Calculated properties

| Compound | Space group | System | Method | Remark | Result | experiment |
|---|---|---|---|---|---|---|
| BeGeAs2 | R3m | - | DFT (r2SCAN) | - | density of states within about 0.2 eV of the Fermi level 0.025 states/eV per atom | - |
| Ta-W compound TaW | Cmmm, No. 65 | (100) surface, t_film = 9.7 Å | vdW-DF | - | density of states within about 0.2 eV of the Fermi level 1.252 states/eV per atom | - |
| 2H-niobium(IV) sulfide | - | - | DFT (LDA) | - | density of states within about 0.2 eV of the Fermi level 0.854 states/eV per atom | - |
| titanium monosilicide | Cmmm, No. 65 | - | DFT-PBE | - | density of states within about 0.2 eV of the Fermi level 0.564 states/eV per atom | - |
| cobalt zirconium silicide Co2ZrSi2 | I4/mmm, No. 139 | (100) surface, t_film = 7.4 Å | DFT (LDA) | - | density of states within about 0.2 eV of the Fermi level 1.008 states/eV per atom | - |
| Co-Fe compound CoFe | Cmme, No. 67 | - | DFT (LDA) | - | density of states within about 0.2 eV of the Fermi level 1.293 states/eV per atom; mean Fermi velocity 2.485 10⁵ m/s; spin polarisation near the Fermi level -49.46 %; largest spin moment on one atom 2.353 μB | CoFe (Pm-3m): ordered moment = 2.8 μB (for Fe, ordered alloy, approximate, neutron diffraction and magnetization) |
| TiSn2SSe5 | Cm, No. 8 | 2D form, 1L | DFT (LDA) | - | density of states within about 0.2 eV of the Fermi level 0.244 states/eV per atom | - |
| fluorite-type CoSi2 | Fm-3m | - | PW91 | - | density of states within about 0.2 eV of the Fermi level 0.339 states/eV per atom; mean Fermi velocity 7.540 10⁵ m/s | - |
| TiNbGeSi3 | C2, No. 5 | - | DFT (r2SCAN) | - | density of states within about 0.2 eV of the Fermi level 0.260 states/eV per atom | - |
| molybdenum digermanide | - | film, in (001) orientation,, thickness of about 12 Å, with substitution of the outermost Ge by Si | DFT (LDA) | - | density of states within about 0.2 eV of the Fermi level 0.537 states/eV per atom | - |
| PtNiGeSi(100) surface | Pmn2_1, No. 31 | t_film = 5.3 Å | DFT-PBEsol | - | density of states within about 0.2 eV of the Fermi level 0.439 states/eV per atom | - |
| Fe-Co compound Fe3Co | Cmmm, No. 65 | (010) surface, t_film = 4.0 Å | DFT-PBE | - | density of states within about 0.2 eV of the Fermi level 1.004 states/eV per atom; spin polarisation near the Fermi level -55.14 %; largest spin moment on one atom 2.737 μB | - |
| titanium niobium nitride TiNbN2 | I4_1/amd, No. 141 | (001) surface, t_film = 6.4 Å | DFT-PBEsol | - | density of states within about 0.2 eV of the Fermi level 0.550 states/eV per atom | - |
| W-Mo compound WMo2 | Cmcm, No. 63 | (001) surface, t_film = 11.1 Å | DFT (r2SCAN) | - | density of states within about 0.2 eV of the Fermi level 0.664 states/eV per atom | - |
| Ga2InAsSb2 | I-4m2 | (100) surface, 11.0 Å film | PBE+D3 | - | density of states within about 0.2 eV of the Fermi level 0.383 states/eV per atom | - |
| titanium tin telluride TiSnTe4 | Imma, No. 74 | (110) surface, t_film = 5.7 Å | DFT-PBE | - | density of states within about 0.2 eV of the Fermi level 0.373 states/eV per atom | - |
| tantalum palladium selenide Ta2PdSe6 | C2/m, No. 12 | 2D form, 1L | PBE+D3(BJ) | - | density of states within about 0.2 eV of the Fermi level 0.151 states/eV per atom | - |
| WMoSi4 | Cmmm | (100) surface, 6.8 Å film | DFT-PBE | - | density of states within about 0.2 eV of the Fermi level 0.661 states/eV per atom | - |
| Sn2PbSi | R3m | (11-20) surface, 6.7 Å film | PBE+SOC | - | density of states within about 0.2 eV of the Fermi level 0.496 states/eV per atom | - |
| manganese bismuthide | P6_3/mmc, No. 194 | - | DFT-PBEsol | - | density of states within about 0.2 eV of the Fermi level 0.495 states/eV per atom; mean Fermi velocity 5.282 10⁵ m/s; spin polarisation near the Fermi level 1.82 %; largest spin moment on one atom 3.555 μB | ordered moment = 3.5 μB (single crystal, for Mn, 300 K, single-crystal neutron diffraction) |
| rutile vanadium(IV) oxide(100) surface | - | t_film = 6.8 Å | DFT-PBEsol | - | density of states within about 0.2 eV of the Fermi level 0.428 states/eV per atom; spin polarisation near the Fermi level 74.57 % | - |
| theta-Al2Cu | I4/mcm | (101) surface, 3.8 Å film | vdW-DF-cx | - | density of states within about 0.2 eV of the Fermi level 0.510 states/eV per atom | - |
| Fe-Ni compound Fe3Ni2 | R-3m, No. 166 | - | DFT (LDA) | - | density of states within about 0.2 eV of the Fermi level 1.278 states/eV per atom; spin polarisation near the Fermi level -71.85 %; largest spin moment on one atom 2.652 μB | Fe0.6Ni0.4 (alloy, Fm-3m): ordered moment = 2.44 μB (polycrystal, for Fe, 298 K, disordered, neutron scattering) |
| titanium molybdenum nitride TiMoN | Imma, No. 74 | (110) surface, t_film = 4.5 Å | DFT (LDA) | - | density of states within about 0.2 eV of the Fermi level 0.975 states/eV per atom | - |
| dhcp La | P63/mmc | (0001) surface, 21.2 Å film | WC | - | density of states within about 0.2 eV of the Fermi level 1.596 states/eV per atom | - |
| marcasite iron ditelluride(001) surface | Pnnm, No. 58 | t_film = 9.7 Å | DFT-PBE | doubtful | density of states within about 0.2 eV of the Fermi level 0.875 states/eV per atom | - |
| titanium molybdenum nitride TiMoN2 | P-3m1, No. 164 | (10-10) surface, t_film = 4.9 Å | DFT-PBE | - | density of states within about 0.2 eV of the Fermi level 0.561 states/eV per atom | - |
| iron cobalt boride Fe3CoB2 | Fmm2, No. 42 | (110) surface, t_film = 3.5 Å | DFT (r2SCAN) | - | density of states within about 0.2 eV of the Fermi level 0.530 states/eV per atom; spin polarisation near the Fermi level -43.08 %; largest spin moment on one atom 2.627 μB | - |
| titanium tin selenide TiSn2Se6 | C2/m, No. 12 | - | r²SCAN+rVV10 | - | density of states within about 0.2 eV of the Fermi level 0.212 states/eV per atom | - |
| cobalt hafnium silicide Co2HfSi2 | I4/mmm, No. 139 | (100) surface, t_film = 9.3 Å | optB86b-vdW | - | density of states within about 0.2 eV of the Fermi level 0.904 states/eV per atom | - |
| C54 TiSi2 | Fddd | (010) surface, 6.1 Å film | DFT-PBEsol | - | density of states within about 0.2 eV of the Fermi level 0.626 states/eV per atom | - |
| hafnium digermanide(001) surface | Cmcm, No. 63 | t_film = 3.7 Å | DFT-PBE | - | density of states within about 0.2 eV of the Fermi level 0.743 states/eV per atom | - |